Q: What does r2SCANh give for MoO<sub>6</sub>TiZn (P2<sub>1</sub>2<sub>1</sub>2, #18)?
A: The total (electronic + ionic) dielectric constant is 24.3.

Task: estimate the r2SCAN+rVV10 result for the (100) surface of Ge<sub>3</sub>LaOs (I4mm, #107).
Answer: surface energy 1.44 J/m²

Q: What does a learned potential, quasi-harmonic to first order, on a structure that the potential relaxed and DFT didn't give for GeMgMnNi<sub>4</sub>Sn (F-43m, #216)?
A: The mean linear thermal expansivity at 300 K calculated with a machine-learned force field (MLFF) is 16.4 ppm/K, the mean linear thermal expansion coefficient from 300 to 1000 K predicted by a machine-learning potential is 17.0 ppm/K, the Grüneisen parameter γ at 300 K (MLIP) is 2.25, the (∂P/∂T)_V at 300 K from a machine-learned interatomic potential is 6.64 MPa/K, the α<sub>a</sub>(300 K) from a machine-learned interatomic potential is 16.4 ppm/K and the α<sub>b</sub> (300 K, MLIP) is 16.4 ppm/K.

Q: What does derived from AMSET without the carriers' screening of phonons (r2SCAN's bands fitted to HSE06's, with spin-orbit coupling), and from the phonons' Boltzmann equation (r2SCAN+rVV10) give for SeSi<sub>2</sub>Te<sub>5</sub>Tl<sub>4</sub> (P-1, #2)?
A: The dimensionless figure of merit at 600 K, optimised over electron concentration, with the phonon thermal conductivity scaled from 300 K is 1.59.

Task: estimate the r2SCAN+rVV10 result for LaMn<sub>2</sub>Te<sub>8</sub>Th (P4mm, #99) (wavelength: 633, thickness: 10).
Answer: CIELAB a* − b* 11

Q: What does at 0 K, r2SCAN give for F<sub>4</sub>GaTb (Cm, #8)?
A: The max. clamped EO coefficient r<sub>ij</sub> is 4.67 pm/V, the maximum clamped n³r/ε (ε along the applied field) is 2.43 pm/V and the n³r^S in the optimum orientation is 24.2 pm/V.

Task: estimate the DFT-r2SCAN result for La2Zr2O5S2 (I4/mmm).
Answer: computed E<sub>gap</sub> 2.65 eV

Q: What does DFT-r2SCAN give for AlGeTc (P4/mmm, #123)?
A: The bulk modulus is 189 GPa.

Q: What does DFT-r2SCAN give for Zn3FeTi4O12 (R3) (remark: the magnetic order is undecided)?
A: The net magnetization is 0.20 μ_B/atom.

Q: What does DFT-HSE06 give for mercury pyroantimonate (C2/c, #15) (temperature: 300)?
A: The BTE-predicted c-direction phonon thermal conductivity κ<sub>ph</sub> at 300 K in HSE06 is 2.49 W/(m K).

Task: estimate the DFT-r2SCAN result for the (10-3) surface of Mg2Zr2(TeO6)(BO3)2 (C2) (remark: may be polar).
Answer: surface energy 1.31 J/m²

Q: What does DFT-r2SCAN give for the (1-10) surface of CdP<sub>8</sub>Sn (P-1, #2)?
A: The surface energy is 0.30 J/m².

Q: What does DFT-r2SCAN give for silica (P-42<sub>1</sub>m, #113)?
A: The computed E<sub>gap</sub> is 6.41 eV.
In the lab, SiO2 (phase not stated) shows a band gap of 9.0 eV (indirect).

Q: What does HSE06+D3 give for Ga<sub>2</sub>HgSe<sub>2</sub> (P-3m1, #164)?
A: The net magnetization is 0.00 μ_B/atom.

Task: estimate the BSE on r2SCAN result for F<sub>2</sub>O<sub>2</sub>Ru (Cmce, #64).
Answer: O K-edge XLD 9.35 Mb and energy of the first O K-edge peak below the conduction band minimum (BSE) 2.7 eV

Task: estimate the r2SCAN+rVV10 result for Na2TiTeSe2 (C2/m).
Answer: formation energy from the elements -1.21 eV/atom

Q: What does r2SCAN+U give for HMoO<sub>2</sub> (P2<sub>1</sub>/m, #11)?
A: The max. atomic moment is 1.75 μB and the magnetisation μ<sub>0M</sub> is 0.00 T.

Q: What does DFT-r2SCAN give for CsBiO3 (Pm-3m)?
A: The modulus of rigidity (G) is 70 GPa and the modulus of elasticity is 169 GPa.

Q: What does DFT-r2SCAN give for In<sub>3</sub>S<sub>2</sub> (C2/m, #12)?
A: The total (electronic + ionic) dielectric constant is 21.5.

Task: estimate the DFT-HSE06 result for delafossite copper scandium oxide (R-3m, #166).
Answer: computed smallest direct gap 3.68 eV, theoretical density 4.56 g/cm^3 and decomposition energy ΔE<sub>d</sub> (compound minus competing phases) -13 meV atom⁻¹
As measured, it has an optical gap of 3.88 eV (3-layer polytype, powder, UV-vis absorption spectra).

Q: What does r2SCAN+rVV10 give for Si3B4O12 (P1)?
A: The theoretical density is 2.29 g/cm^3 and the cohesive energy of the solid is 6.61 eV/atom.

Task: estimate the DFT-r2SCAN result for Mg<sub>8</sub>N<sub>16</sub>Sn<sub>7</sub>Ti (R-3m, #166).
Answer: computed E<sub>gap</sub> 2.09 eV

Task: estimate the a fit to the RPA's screening (on r2SCAN's bands) result for Rb2CuTaTe4 (Fddd).
Answer: screening parameter 1.13 Å⁻¹

Q: What does DFT-r2SCAN give for SrHf2N3 (P-3m1)?
A: The minimum plasma frequency over polarization directions is 4.20 eV, the ratio of the second-largest to the largest principal plasma energy is 1, the flat-surface absorptance averaged over the solar spectrum is 48 %, the light transmittance τ<sub>v</sub> of a layer of thickness 200 nm under daylight illumination is 20 %, the negative of the ratio of the real to the imaginary part of the permittivity at 555 nm is 0.00 and the spectral reflectance at 555 nm is 5 %.